Calculated properties

We ran r²SCAN+D4 on trigonal Sb4SiTe7 in No. 164 and found that its bulk modulus is 30 GPa. When the (100) facet of tetragonal CaGa4 in No. 139 is calculated with r2SCAN, the surface energy per unit area is 0.72 J m-2. When corundum-type Mg4O9Ta2 in No. 165 is calculated with HSE06 with spin-orbit coupling where it matters, at 300 K, the n-type DOS effective mass md* at the HSE06 level is 1.30 m_e. When cubic spinel Al2S4Zn is calculated with r²SCAN+U, scaled to measurement, the Mn²⁺ emission energy (r2SCAN+U) is 2.14 eV. We ran r2SCAN on cubic Cu4InSc in No. 216 and found that its enthalpy of formation is -0.30 eV atom⁻¹. When Er6Ag2In in Immm is calculated with r2SCAN (remark: 4f moments left out), the net magnetization is 0.00 Bohr magnetons per atom. We ran r2SCAN on Cu2ZnSiTe3S in P1 and found that its enthalpy of formation is -0.31 eV atom⁻¹. When Sr3CuGa2 in C2/c is calculated with r2SCAN, the net magnetization is 0.00 Bohr magnetons per atom. When cubic B3LiN6Sr4 in No. 229 is calculated with an estimate of Ce³⁺'s light (r²SCAN+U ΔSCF and a learned potential's force constants), the predicted Stokes shift ΔS of the Ce³⁺ activator is 0.26 eV and the estimated bandwidth of each component of the Ce³⁺ emission doublet at room temperature is 214 meV. When tetragonal AlCuHg2S4 in No. 82 is calculated with a fit to the RPA's screening (on r²SCAN's bands), the screening wave vector is 1.24 Å⁻¹. We ran r2SCAN on hexagonal Be2LaRh3 in No. 191 and found that its volume is 14.7 A^3/atom. When La2Zr2O7 in Fd-3m is calculated with r²SCAN+rVV10, the volume is 14.2 A^3/atom. In experiments on it, the volume is 14.35 Å³/atom (diffraction). When monoclinic S12Ta7 in No. 12 is calculated with r²SCAN+D4, the enthalpy of formation is -1.25 eV atom⁻¹. When monoclinic Ag2HgSe3SiTe in No. 8 is calculated with r²SCAN+rVV10, the lowest energy change on exchanging the positions of two dissimilar atoms is 0.01 eV. When the (10-1) facet of monoclinic As12Be8BiP3Sn8 in No. 5 is calculated with r2SCAN, the ionisation energy is 4.87 eV. When GeSi7O16 in P3121 is calculated with r2SCAN (remark: with most of the surface rearranged), the elongation of the crystal's equilibrium form is 1, the degree of flatness of the equilibrium particle shape is 1.11, the area fraction of the dominant facet family in the Wulff shape is 99 %, the average surface energy γ_avg of the Wulff particle is 1.32 J m-2, the 5 nm particle formation energy is -2.703 eV atom⁻¹ and the sphericity Ψ of the equilibrium particle shape is 0.81.